Computed values

We ran r2SCAN meta-GGA on LaTa2O6 [Cmmm] and found that its ΔHf is -3.29 eV atom⁻¹.
When KLaPt2O6 [P312] is calculated with r2SCAN+rVV10, the ΔHf is -1.54 eV atom⁻¹.
When CaRuAl2 [Cmcm] is calculated with r2SCAN meta-GGA, the ΔHf is -0.44 eV atom⁻¹.
We ran r2SCAN meta-GGA on PdV4S8 [I-4m2] and found that its ΔHf is -0.98 eV atom⁻¹.
We ran r2SCAN+rVV10 on Ag2ReICl5 [Imma] and found that its ΔHf is -0.65 eV atom⁻¹.
We ran DFT (PBE) on VOsIrZn [F-43m] and found that its ΔHf is -0.24 eV atom⁻¹.
When LiNi2MnO6 [C2] is calculated with r2SCAN+U, the ΔHf is -1.38 eV atom⁻¹.
We ran r2SCAN meta-GGA on CsBiSI2 [P2_1/m] and found that its ΔHf is -0.94 eV atom⁻¹.
We ran optB86b-vdW on (SeOCl2)(BrCl)2 [P1] and found that its ΔHf is -0.34 eV atom⁻¹.
We ran DFT (PBE) on Th3Pt3Bi4 [I-43d] and found that its ΔHf is -0.91 eV atom⁻¹.
We ran r2SCAN+rVV10 on Ba2SbO4 [I4/mmm] and found that its ΔHf is -2.44 eV atom⁻¹.
When K4CdP2 [R-3m] is calculated with DFT (PBE), the ΔHf is -0.38 eV atom⁻¹.
We ran HSEsol on Rb2CuInBr6 [P2_1] and found that its ΔHf is -1.26 eV atom⁻¹.
We ran r2SCAN meta-GGA on LiPbLuO4 [Cmc2_1] and found that its ΔHf is -2.21 eV atom⁻¹.
When RbNaTe [P4/nmm] is calculated with DFT (PBE), the ΔHf is -1.01 eV atom⁻¹.
When Sc2SeS2 [Immm] is calculated with r2SCAN+rVV10, the ΔHf is -2.12 eV atom⁻¹.
We ran r2SCAN+rVV10 on K2W3Mo3Te6 [Pm] (no spin) and found that its ΔHf is -0.38 eV atom⁻¹.
When Li4Co3O7 [Cm] is calculated with r2SCAN+U, the ΔHf is -1.65 eV atom⁻¹.
We ran r2SCAN meta-GGA on Na2Li2BaTe3 [P4mm] and found that its ΔHf is -1.33 eV atom⁻¹.
We ran HSEsol on cubic Rb3Sb [Fm-3m] and found that its ΔHf is -0.41 eV atom⁻¹.
We ran DFT (PBE) on AgO [P6_3/mmc] and found that its ΔHf is 0.37 eV atom⁻¹. Measurements on AgO (P21/c) find a formation enthalpy of -3 kcal/mol (298 K).
We ran r2SCAN+rVV10 on pyrochlore NaTaO3 and found that its ΔHf is -2.81 eV atom⁻¹. Experiment gives NaTaO3 (orthorhombic perovskite, Pnma) a formation enthalpy of -1378 kJ/mol (powder, 298 K, oxide melt solution calorimetry with thermochemical cycle).
When K2PdCr9S16 [P-1] is calculated with r2SCAN meta-GGA, the ΔHf is -1.06 eV atom⁻¹.
We ran DFT (PBEsol) on NaMo2O4 [Pm] and found that its ΔHf is -1.96 eV atom⁻¹.